Compound, Symmetry, Case, measured, Functional, Remark, Result
monoclinic Pt₂CsP₂, C2/m, -, -, "Eliashberg theory (on r²SCAN's linear response, with PBEsol's spin-orbit correction)", -, "Sommerfeld coefficient γ (r2SCAN, SOC-corrected where applicable) 5.07 mJ/(mol K²); superconducting transition temperature from anisotropic Eliashberg theory in r2SCAN, including any correction for spin-orbit coupling 1.5 K; λ 0.52; isotropic Eliashberg T_c (r2SCAN, SOC-corrected where applicable) 1.1 K; clean-limit London penetration depth (r2SCAN, with any spin-orbit correction) 71 nm; clean-limit coherence length (r2SCAN, with any SOC correction) 528 nm"
monoclinic AuAsO₄, C2/c, -, -, Boltzmann equation in r²SCAN, -, "relative coherence contribution to the lattice thermal conductivity at 300 K (BTE, r2SCAN) 2.90 %; max-to-min anisotropy ratio of the phonon thermal conductivity at 300 K from r²SCAN BTE calculations 3.07; lattice contribution to the thermal conductivity along the least conducting axis at 300 K, calculated by solving the BTE with the r²SCAN functional 3.92 W/m-K; mean fractional phonon linewidth ⟨Γ/ω⟩ at T = 300 K from r²SCAN 1.6 %; Tr(κ_L)/3 (r2SCAN, T = 300 K) 8.42 W/m-K"
monoclinic Pr₂C₂H, C2/m, -, -, r2SCAN, -, mass per unit volume 5.84 g/cm3; E_compound − E_competing phases 11 meV atom⁻¹; density of states at the Fermi level 0.40 per eV per atom
orthorhombic Ga₂InN₃, Cmc2₁, -, -, HSE06, -, "highest zone-centre vibrational wavenumber from HSE06, excluding the LO shift 680 cm-1; HSE06 I_IR of the most intense line 1709 km/mol per formula unit; total IR intensity per unit volume (HSE06) 75.20 km/mol per Å³; fraction of the total IR intensity in the strongest line (HSE06) 30 %"
Bi2O2Te, I4/mmm, (103) surface, -, r²SCAN+rVV10, -, surface energy per unit area 0.62 J/m2
hexagonal Sr₃SbBO₃, P6₃/mmc, "temperature: 300, mass of: Sr, mass: 300.0", -, "Boltzmann equation in r²SCAN+rVV10, with Sr's mass set to 300", -, "wave-like tunneling fraction of the lattice thermal conductivity at 300 K from the Boltzmann transport equation in r2SCAN with the mass of one element altered 3.26 %; Γ_4ph/Γ_total of heat-carrying phonons at 300 K (r2SCAN, BTE, mass of one element changed) 8.4 %; mean free path above which phonons carry half of the heat at 300 K (Boltzmann transport equation, r²SCAN, altered mass for one element) 44.6 nm; BTE-calculated LTC along the a axis at 300 K using r2SCAN with one element assigned a different mass 2.78 W/m-K; r2SCAN lattice thermal conductivity κ_lat in the b direction at 300 K from the Boltzmann transport equation with one element's mass altered 2.78 W/m-K; c-axis lattice thermal conductivity at 300 K from the Boltzmann transport equation in r2SCAN with the atomic mass of one element altered 2.37 W/m-K"
monoclinic VBa₂O₄, P2₁/c, -, -, r2SCAN, the magnetic order is undecided, max. atomic moment 0.67 μ_B; saturation magnetization 0.10 T; ferromagnetic stabilization energy relative to the lowest competing magnetic order 0.0 meV per magnetic atom
KSnAs, P63mc, -, "optical gap = 0.65 eV (from a Tauc plot for an indirect gap, at an unstated temperature, by diffuse reflectance)", HSE06, -, calculated band gap 0.92 eV
orthorhombic Rb₂S₃, Cmc2₁, -, -, TASK, -, "calculated E_g,dir^TASK − E_g,fund^TASK 0.04 eV"
orthorhombic Mo₄Ti₂Si₅, Ibam, -, -, r2SCAN, -, second-highest principal plasma energy divided by the highest 0.58; flat-surface solar absorptance 45 %; visible light transmittance of a film 200 nm thick 0.00 %; −ε′/ε″ (555 nm) 0.00; reflectance R at λ = 555 nm 50 %; ΔR between polarizations at 555 nm 7 points
hexagonal Bi₂Mn₂Ba₂O, P6₃/mmc, -, -, r²SCAN+rVV10, -, shear modulus μ 27 GPa; modulus of elasticity in tension 68 GPa
Ti6Sn2Si, P-62m, -, -, r2SCAN, -, net magnetic moment μ 0.00 Bohr magnetons per atom
hexagonal In₂Sr, P6₃/mmc, -, -, r2SCAN, -, "r2SCAN plasma frequency 1.61 eV; electrical resistivity due to phonon scattering at 77 K, calculated with Ziman's formula and the r2SCAN functional 8.76 μΩ·cm; Drude relaxation time at 300 K (r2SCAN) 43.9 fs; phonon-limited temperature coefficient of resistivity α (r2SCAN, 300 K) 0.345 % per K; ratio of the largest to the smallest principal resistivity calculated with r2SCAN 2.26; r2SCAN electron-phonon resistivity at 300 K in the lowest-resistivity direction 35.00 μΩ·cm"
Hf3ZrN, Pm, -, -, r2SCAN, -, mass per unit volume 11.36 g/cm3; E_compound − E_competing phases 15 meV atom⁻¹; energy of cohesion 6.74 eV/atom; density of states at the Fermi level 0.41 per eV per atom
ZnGa4As4S, R3m, -, -, r²SCAN+rVV10, -, volume per atom 21.9 A^3/atom
AlN, -, -, electronic permittivity = 4.6, r2SCAN, -, optical permittivity ε_opt 4.20; lowest zone-centre optical mode frequency 250 cm-1; max. Gamma-point phonon frequency (incl. LO/TO splitting) 924 cm-1
trigonal PtMnSO₆, P3̄1c, -, -, r²SCAN+U, -, mass per unit volume 6.75 g/cm3; E_compound − E_competing phases 320 meV atom⁻¹
orthorhombic BaTeO₄, Pbcn, -, -, r2SCAN, -, mass per unit volume 5.30 g/cm3; E_compound − E_competing phases -44 meV atom⁻¹; energy of cohesion 4.56 eV/atom
orthorhombic In₂PdSr (170) surface, Cmcm, -, -, r²SCAN+rVV10, -, work function 3.17 eV
rock salt LaP, -, -, -, "r²SCAN, quasi-harmonic to first order", -, mean linear thermal expansion coefficient at 300 K from r2SCAN 8.8 ×10⁻⁶ K⁻¹; r²SCAN mean coefficient of linear thermal expansion (CLTE) between 300 and 1000 K 9.1 ×10⁻⁶ K⁻¹; mode-averaged Grüneisen parameter at 300 K calculated with the r²SCAN functional 1.421; r2SCAN thermal pressure coefficient at 300 K 1.99 MPa/K
rhombohedral GaHgSbTe, R3m, -, -, r²SCAN+rVV10, -, cutoff MFP giving half of the total lattice thermal conductivity at 300 K by the BTE with the r2SCAN meta-GGA 13.7 nm; fractional four-phonon contribution to the inverse lifetime of heat-carrying phonons at 300 K from Boltzmann transport theory at the r2SCAN level 30.8 %
Sc4Pt3Ga, Im-3m, -, -, r2SCAN, -, heat of formation -1.15 eV/atom
hexagonal Be₄TcNb, P6₃mc, spin-orbit: if heavy, -, r2SCAN, -, "ρ(300 K) for 8 nm × 8 nm wire (r2SCAN, SOC-corrected where applicable) 84.7 μΩ·cm"
triclinic Mo₂Sr₅N₇, P1̄, -, -, HSE06, -, calculated E_g (direct) 2.12 eV